DFT-r2SCAN run on Ti₆C (space group Cmmm, orthorhombic), at the lattice parameters of Ti₆O finished: density of states within about 0.2 eV of the Fermi level = 0.735 states/eV per atom
DFT-r2SCAN run on SrAl₂SiSn (space group P3m1, trigonal) (remark: doubtful) finished: resistivity from phonons at 300 K (in the basal plane) = 66.41 μΩ cm, resistivity from phonons at 300 K (along c) = 303.4 μΩ cm, electron-phonon coupling constant λ = 0.316, electrons' mean free path at 300 K = 7.204 nm
DFT-PBEsol run on cubic perovskite strontium nickelate finished: volume = 11 Å³ per atom
DFT-PBEsol run on NbIrCuAl (space group F4̄3m, cubic), at the lattice parameters of NbCoCuAl finished: density of states within about 0.2 eV of the Fermi level = 0.291 states/eV per atom, mean Fermi velocity = 2.004 10⁵ m/s
DFT-PBEsol run on La₂CCl (space group R3̄m, rhombohedral) finished: resistivity times mean free path, ρλ (in the basal plane) = 15.44 10⁻¹⁶ Ω m², resistivity times mean free path, ρλ (along c) = 61.69 10⁻¹⁶ Ω m²
DFT-r2SCAN run on PdAl₂ (space group Fm3̄m, cubic), biaxially strained by +3.6% in the (001) plane finished: density of states within about 0.2 eV of the Fermi level = 0.375 states/eV per atom, mean Fermi velocity = 10.72 10⁵ m/s, energy relative to the unstrained cell = 20.11 meV/atom, mean in-plane stress, positive in tension = 5.016 GPa
SevenNet-l3i5 (machine-learned potential) run on W₂IrNi (space group Pmm2, orthorhombic) finished: energy of formation = -0.1 eV per atom
PET-OMat-S (machine-learned potential) run on InGa₂Sb₃ (space group C222₁, orthorhombic) finished: volume = 32 Å³ per atom
revTPSS run on YCu₃Sb₂ (space group P3̄m1, trigonal) finished: density of states within about 0.2 eV of the Fermi level = 0.124 states/eV per atom
DFT-PBEsol run on Zr₃In₂Zn (space group P4/mmm, tetragonal) finished: resistivity times mean free path, ρλ (in the basal plane) = 11.89 10⁻¹⁶ Ω m², resistivity times mean free path, ρλ (along c) = 54.32 10⁻¹⁶ Ω m², Poisson's ratio (Hill average) = 0.293, longitudinal speed of sound in a polycrystal = 4.717 km/s, transverse speed of sound in a polycrystal = 2.551 km/s, elastic Debye temperature = 311.9 K
DFT-PBEsol run on Lu₂BiSbO₆ (space group R3, rhombohedral), biaxially strained by -1% in the (0001) plane finished: energy relative to the unstrained cell = 1.610 meV/atom, mean in-plane stress, positive in tension = -1.727 GPa
PET-OMAD-S (machine-learned potential) run on ZrAuIn (space group P6̄m2, hexagonal) finished: energy of formation = -0.5 eV per atom
DFT-PBEsol run on B₂Al₄N₅As (space group P3m1, trigonal) (remark: without LO-TO splitting) finished: top optical phonon = 1096 cm⁻¹
DFT-r2SCAN run on Zn3HgS3Te (space group Pmm2) finished: volume = 23 Å³ per atom
DFT-HSE06 run on Hg₃ZnS₂Te₂ (space group Pmm2, orthorhombic) finished: theoretical smallest direct gap = 0.220 eV
r²SCAN+rVV10 run on Sn₃Ge₃Se₂Te₄ (space group Cm, monoclinic), under 1.5 GPa (remark: without LO-TO splitting) finished: top optical phonon = 173 cm⁻¹
DFT-r2SCAN run on Y₂ScZn₃ (space group P4/mmm, tetragonal) finished: density = 5.466 g/cm³, mean distance to the nearest neighbour = 2.979 Å, lattice constant a = 3.485 Å, lattice constant c = 10.48 Å, mean distance from the Zn site to its first shell of neighbours = 3.165 Å
DFT-PBEsol run on Hf₂TaC₃ (space group I4/mmm, tetragonal) finished: elastic constant C33 = 633.8 GPa, elastic constant C44 = 195.4 GPa, Drude plasma energy (mean over directions) = 5.635 eV, Drude plasma energy (in the basal plane) = 5.547 eV, Drude plasma energy (along c) = 5.808 eV, resistivity times mean free path, ρλ (mean over directions) = 12.63 10⁻¹⁶ Ω m²
MS2 run on CaPtGaAl₂ (space group I4mm, tetragonal) finished: energy of formation = -0.7 eV per atom
DFT-PBEsol run on NaNbS₂ (space group P6₃/mmc, hexagonal) finished: density = 4.279 g/cm³, mean distance to the nearest neighbour = 2.562 Å, lattice constant a = 3.374 Å, lattice constant c = 14.17 Å, mean distance from the S site to its 6 nearest neighbours = 2.639 Å [experimental value: a = 3.366, c = 14.52 Å (diffraction)]
DFT-r2SCAN run on luzonite-type In₀.₂₅Ga₀.₇₅N finished: volume = 12 Å³ per atom
DFT-HSE06 run on V₂Mo₃ (space group R3̄m, rhombohedral) (remark: without LO-TO splitting) finished: top optical phonon = 282 cm⁻¹
TM run on LiIrAs₂O₆ (space group R3, rhombohedral) (remark: doubtful: it relaxed to a cell whose proportions differ from the given one's by over 8%) finished: mean electron mass = 0.90 electron masses
RPA@r²SCAN run on ZrCdGa₂ (space group P4/mmm, tetragonal) finished: energy of formation = -0.4 eV per atom